Simulation summary

Crystal  Space group  Case  Method  Result  lab value
K2NiF4-type Ba2RuO4  -  -  vdW-DF-cx  atomic volume 14.8 Å³/atom  -
Ag2GeS3  Cc  (010) surface  r2SCAN  γ_surf 0.36 J/m²  -
lead molybdenum sulfide Chevrel phase  -  -  r2SCAN  density 5.99 g/cm3; energy above the lowest-energy combination of other phases -14 meV per atom; cohesive energy of the solid 4.81 eV atom⁻¹; total DOS at the Fermi energy 0.54 per eV per atom  density = 6.18 g/cm³ (Chevrel)
tetragonal zinc orthotitanate  -  -  HSE06  atomic volume 10.8 Å³/atom  volume = 10.81 Å³/atom (diffraction)
Ag2MgSiTeS3  Cm, #8  -  r2SCAN  E_f -0.64 eV atom⁻¹  -
Ba4Hf3O10  I4/mmm, #139  -  DD-RSH-CAM with spin-orbit coupling  calculated band gap 6.43 eV  -
Zr2S(010) surface  Pnnm, #58  -  r2SCAN  vacuum work function 3.53 eV  -
Ba6IrPd2  Pnnm, #58  -  r2SCAN  atomic volume 44.2 Å³/atom  -
Zn2GeTe4  I-4, #82  -  r²SCAN+rVV10  E_f -0.31 eV atom⁻¹  -
KMgAs  P4/nmm, #129  -  HSE06 with spin-orbit coupling  calculated band gap 1.92 eV  -
Fe2Pd  Fd-3m, #227  -  r2SCAN  E_f -0.01 eV atom⁻¹  -
Ca3Bi2O  Cmcm  element: Bi  r²SCAN+rVV10 with spin-orbit coupling  electric field gradient V_zz at the Bi site 76.09 10²¹ V/m²; bismuth quadrupole asymmetry parameter 0.09; ²⁰⁹Bi quadrupole coupling constant 776.4 MHz; highest ²⁰⁹Bi NQR frequency 129.3 MHz  -